Simulation summary

Calculations on BaGe2As2 in P42mc with DFT-HSE06 yield a calculated minimum direct energy gap of 0.93 eV.

Calculations on Tm2CdO2Cl4 in P-4m2 with DFT-HSE06 (remark: 4f levels left out) yield a calculated minimum direct energy gap of 4.51 eV.

Experimentally, GaSe (epsilon (2H) layered polytype, P-6m2) has a band gap of 1.95 eV (optical absorption). Experimentally, GaSe (ε, P-6m2) has a smallest direct gap of 2.03 eV (single crystal, optical absorption). With DFT-HSE06, we obtain for gallium selenide (GaSe) in Pnnm a calculated minimum direct energy gap of 2.41 eV and a calculated Eg (with SOC) of 2.29 eV.

With DFT-HSE06, we obtain for (As2F2)(AsCl3)6 in P-1 a calculated minimum direct energy gap of 2.82 eV.